V-Sn compound V3Sn (P4/mmm), neutral Sn vacancy, V-rich case, periodic cell with 32 atoms by HSE06 hybrid DFT (remark: doubtful: it includes the strain energy of another functional's geometry) → defect formation enthalpy ΔHf 3.13 eV
NiAs-type BaO (P63/mmc), Rb substituting for Ba, 1 in 18 by HISS → calculated maximum bandgap in the neighbourhood of the Fermi energy 4.519 eV, calculated E_gap (HOMO-LUMO) 0.000 eV, total spin moment per cell 1 μB, max. atomic spin moment ms 0.082 μB; vs measured: undoped BaO (Fm-3m): band gap = 3.95 eV
cobalt metal, (0001)-oriented film, approximately 10 Å thick, with Fe on the outermost Co sites by HSE06 hybrid DFT → calculated bandgap energy 0.00 eV
calcium manganese selenide (Ca2MnSe3) (Cmcm), Ga replacing Mn, 1-in-6 replacement by HSE06 hybrid DFT → calculated maximum bandgap in the neighbourhood of the Fermi energy 1.177 eV, calculated E_gap (HOMO-LUMO) 0.795 eV, total spin moment per cell 24 μB, max. atomic spin moment ms 4.390 μB
AlSiO3 (P-31m), (10-10) surface plane, 12.3 Å slab by HISS → CBM depth below vacuum 1.46 eV
Ba-Pd-Al compound BaPd2Al5 (Immm), (010) surface plane, 11.0 Å slab by HSE06 hybrid DFT → vacuum work function 3.41 eV
Y6Zn5Al (Cmmm), neutral Al-on-Y antisite (next to 1 Al and 7 Zn), 36-atom cell, from the pure elements by PET-OMAD-S (machine-learned potential) → defect formation enthalpy ΔHf 0.58 eV
Pd-Cu-Ga compound Pd7Cu4Ga (P-3m1), (10-10) surface plane, 11.0 Å slab by r2SCAN+rVV10 → D(E) averaged from about 0.2 eV below to about 0.2 eV above EF 0.454 states/eV per atom
B5P2AsSb2 (C2), (100) surface, 15.3 Å film by SCAN → CBM depth below vacuum 4.51 eV
Ti4TaNb3Ru8 (R-3m), W substituting for Ti (site 1 of 2), 25% W by r2SCAN meta-GGA → a-axis length 4.396 Å, c-axis length 43.51 Å, ⟨d⟩ from the doped site to its 8 NNs 2.805 Å, relative change in mean atomic volume 0.444 %
Pt7Al (Fm-3m), neutral Al vacancy, 32-atom cell, Al-rich by rSCAN (remark: doubtful: it includes the strain energy of another functional's geometry) → defect formation enthalpy ΔHf 2.82 eV
SrCF (C2/m), (010) surface plane, 6.1 Å slab by HSEsol → calculated smallest direct gap 4.456 eV
Co-Pd compound CoPd7 (Fm-3m) by HSE06 hybrid DFT → D(E) averaged from about 0.4 eV below to about 0.4 eV above EF 0.484 states/eV per atom, spin polarization P close to the Fermi level -64.07 %, max. atomic spin moment ms 2.598 μB
zirconium tantalum silicide (Zr2Ta3Si4) (P21/c), (010) surface plane, 3.4 Å slab by r2SCAN+SOC → D(E) averaged from about 0.2 eV below to about 0.2 eV above EF 0.754 states/eV per atom
thallium(I) hexafluoroantimonate (C2/m), (100) surface plane, 7.6 Å slab by HSE12s → VBM depth below vacuum 9.53 eV
calcium bismuth tantalum oxide (Ca2BiTaO6) (R-3) by HISS → calculated maximum bandgap in the neighbourhood of the Fermi energy 3.928 eV, calculated E_gap (HOMO-LUMO) 3.928 eV